Within LDA, a 2D sheet of SnMgO2 is found to have a computed band gap of 2.73 eV.
CsCu2I3 in Cmcm was studied in PBE+rVV10L, where its computed band gap equals 2.16 eV.
2H delafossite AuAlO2 (-0.5% equibiaxial strain in (0001)) was studied in PBE, where its computed band gap equals 0.65 eV.
Within vdW-DF-C09, FeCoPtNi in Pmm2 (+0.8% uniaxial deformation along [010]) is found to have a computed band gap of 0.00 eV.
Within PBEsol, InGa2P3 in Imm2 (+2% biaxial strain in the (001) plane) is found to have a computed band gap of 1.04 eV.
Within PBEsol+U, HfZrGeO6 in P3m1 is found to have a computed band gap of 1.92 eV.
Within LDA, SiIn in F-43m is found to have a computed band gap of 0.00 eV.
WZrS2Te2 in P-6m2 (lattice parameters set to WMoS2Te2 values) was studied in rVV10, where its computed band gap equals 0.00 eV.
Within GW (G0W0 from LDA), tetragonal BaTiO3 (-3% uniaxial deformation along [001]) is found to have a computed band gap of 3.31 eV. Measurements on BaTiO3 (P4mm) find a band gap of 3.3 eV (n-type).
Sc5Al3N8 in R-3m (under 12 GPa) was studied in r2SCAN+rVV10, where its computed band gap equals 0.70 eV.
Within PBE+D3(BJ), SnCdZn2O4 in Pm is found to have a computed band gap of 1.13 eV.
SrPbZrTiO6 in P4mm (+3% uniaxial deformation along [001]) was studied in PBEsol, where its computed band gap equals 1.80 eV.
Within PBE, ZrTiSi2 in P21/m (+1.6% biaxial strain in the (001) plane) is found to have a computed band gap of 0.00 eV.
rock-salt InN in Fm-3m (lattice parameters set to HfN values) was studied in r2SCAN, where its computed band gap equals 1.30 eV. Experiment gives unstrained InN (wurtzite, P63mc) a band gap of 0.7 eV (298 K, approximate).
hexagonal ZnS was studied in HSE06, where its computed band gap equals 3.32 eV. Measurements on ZnS (P63mc) find a band gap of 3.91 eV (2H, 2 K, gap at Gamma).
Within HSE06@PBE, InGa3Al2P6 in Pm (+1.5% strain along [010], no Poisson relaxation) is found to have a computed band gap of 2.22 eV.
cristobalite-type GeO2 in P41212 (+2.4% biaxial strain in (001), no Poisson relaxation) was studied in HSE06@PBE, where its computed band gap equals 5.27 eV. Measurements on unstrained GeO2 (rutile, P42/mnm) find a band gap of 4.68 eV.
Within PBEsol, Co6TiSiGe5 in P6mm (at 10 GPa) is found to have a computed band gap of 0.00 eV.
InAlN2 in P3m1 was studied in WC, where its computed band gap equals 0.83 eV. As measured, Al0.5In0.5N (alloy, wurtzite, P63mc) has an optical gap of 2.56 eV (film, sputtered on sapphire, degenerate n-type 10^20-10^21 cm-3, Burstein-Moss shifted).
Within PBE, NiZn3 in Pm-3m is found to have a computed band gap of 0.00 eV.
W2Mo2BP in P21 (+1.5% uniaxial deformation along [100]) was studied in r2SCAN, where its computed band gap equals 0.00 eV.
Within PBEsol, LaScO3 in P3m1 (lattice parameters set to LaLuO3 values) is found to have a computed band gap of 2.52 eV. In experiments on unstrained LaScO3 (Pnma), the band gap is 6.0 eV (onset of optical conductivity).
Within HSE06@PBE, ZrGe2SiO8 in C2 is found to have a computed band gap of 6.29 eV.
Within r2SCAN, Nb4W3Mo in Pm is found to have a computed band gap of 0.00 eV.